In the lab, GaP (F-43m) shows a volume of 20.24 Å³/atom (diffraction). According to GGA-PBE, wurtzite GaP in P63mc has a V/N of 21 Å³ per atom.
According to r2SCAN meta-GGA, GaAl2In2Y3N8 in Cm, No. 8 (uniaxial strain ∥ [100]: +1.2%) has a V/N of 12 Å³ per atom.
According to PBE+D3(BJ), BiSbGa2Te6 in Pm, No. 6 (uniaxial strain ∥ [010]: -2.25%) has a largest Te–ligand distance in the first coordination shell of 3.188 Å and a mean lateral strain ε_lat of 0.743 %.
According to SCAN, Ti2YLaO6 in Pm, No. 6 (in the unit cell of LaYSc2O6) has a net magnetization of 0.2 μB/atom.
At the GFN1-xTB (tight binding) level, TiSi7C8 in P3m1, No. 156 shows a V/N of 11 Å³ per atom.
Measurements on LiC (Immm) find a volume of 11.99 Å³/atom (diffraction). According to r2SCAN+D3(BJ), LiC in Immm has a V/N of 11 Å³ per atom.
At the SevenNet-0 (machine-learned potential) level, BaCaHf2O6 in P4/mmm (at 10 GPa) shows a V/N of 14 Å³ per atom.
At the MACE-MPA-0 (machine-learned potential) level, AlAuFeMn in F-43m, No. 216 (remark: without LO-TO splitting) shows a highest-frequency Γ mode without LO–TO splitting of 271 cm⁻¹.
At the SevenNet-0 (machine-learned potential) level, Ti2ZrBaO7 in Imma, No. 74 shows an E_f of -3.0 eV/atom.
According to DFT-LDA, a two-dimensional crystal of SnZrTiSe6 has a workfunction of 5.8 eV.
At the GGA-PBE level, ordered Zn0.5Cd0.5O in Cm, No. 8 ((010) in-plane biaxial strain of -1%) (remark: doubtful: the gap is so narrow that the bands may be crossed or inverted) shows a calculated minimum vertical band gap of 0.129 eV.
At the Stillinger-Weber (force field) level, CdHg5Te6 in Pm shows a bulk modulus B_0 of 42 GPa.
At the GGA-PBEsol level, a two-dimensional crystal of Ge2WCrTe6 (biaxial in-plane strain ε = +4.8%) (remark: doubtful) shows a DOS within ~0.2 eV of E_F of 0.399 states/eV per atom and a strain energy of 11.08 meV per atom.
According to DFT-LDA, NiRu2 in P-3m1, No. 164 has a V/N of 12 Å³ per atom.
At the GGA-PBE level, NbAgNa2O4 in P-6m2, No. 187 shows an E_f of -1.6 eV/atom.
At the r2SCAN meta-GGA level, Pd7Li in Fm-3m, No. 225 shows a DOS within ~0.2 eV of E_F of 1.423 states/eV per atom, a Hill-averaged shear modulus G_H of 48.03 GPa, a VRH-averaged elastic modulus E of 131.1 GPa, a C11 of 200.1 GPa, a C12 of 142.6 GPa and a C44 of 67.73 GPa.
At the PBE0 level, ordered Sc0.5In0.25Ga0.25N in P2_1/m, No. 11 ((001) in-plane biaxial strain of -0.8%) shows a calculated electronic band gap of 3.3 eV.
According to GGA-PBE, a two-dimensional crystal of MgP2TiS6 (remark: not the ground state) has an ionisation energy of 4.4 eV.
In experiments on CuZr2 (I4/mmm), the volume is 19.33 Å³/atom (diffraction). According to EAM (force field), CuZr2 in I4/mmm (remark: doubtful: it relaxed to a cell whose proportions differ from the given one's by over 8%) has a V/N of 18 Å³ per atom.
In experiments on unstrained TiSrO3 (perovskite, Pm-3m), the band gap is 3.25 eV (indirect). At the PBE0 level, cubic TiSrO3 in Pm-3m, No. 221 (+2.4% strain along [111], no Poisson relaxation) shows a calculated electronic band gap of 4.0 eV.
According to RPBE, PbSi5Ge6 in P3m1, No. 156 (uniaxial strain ∥ [0001]: -1%) has a V/N of 25 Å³ per atom.
According to GGA-PBE, PbCdTe2 in C2/m has a lowest optical phonon frequency at Γ (imaginary shown as negative) of 40.42 cm⁻¹.
At the PBE+D3(BJ) level, MoNbS4 in P-6m2, No. 187 shows a V/N of 18 Å³ per atom.
According to r2SCAN meta-GGA, NbScMg2O6 in P4/mmm, No. 123 has an E_f of -2.7 eV/atom.
Experimentally, unstrained WC (P-6m2) has a volume of 10.38 Å³/atom (diffraction). At the GGA-PBE level, hexagonal WC ((0001) in-plane biaxial strain of +1%) shows a V/N of 11 Å³ per atom.
According to GGA-PBE, Ni4Pt2RuMn in Pmm2, No. 25 has a DOS within ~0.2 eV of E_F of 1.231 states/eV per atom, a degree of spin polarisation around E_F of -4.34 % and a maximum local spin moment of 3.628 μB.
At the GW (G0W0 from PBE) level, SiCO4 in Cmmm, No. 65 (pressurized to 8 GPa) shows a calculated minimum vertical band gap of 3.716 eV.
According to GGA-PBE, Cd5Co5Sr2 in P-6m2, No. 187 (in the unit cell of Sr2Pt5Cd5) has a net magnetization of 0.6 μB/atom.
At the GGA-PBE level, Nb6TaN7 in P-6m2, No. 187 ((0001) in-plane biaxial strain of -1.2%) shows a V/N of 11 Å³ per atom.
According to GGA-PBEsol, ordered In0.75Ga0.25N in C2/m, No. 12 has a minimum distance from Ga to its nearest neighbors of 2.114 Å and a largest Ga–ligand distance in the first coordination shell of 2.292 Å.
According to GGA-PBEsol, Ru2Ba3O7 in I4/mmm, No. 139 has an E_f of -2.0 eV/atom.
According to r2SCAN meta-GGA, ordered GeSe0.5Te0.5 in Cm, No. 8 ((010) in-plane biaxial strain of -1%) has an electron effective mass of 0.22 m₀.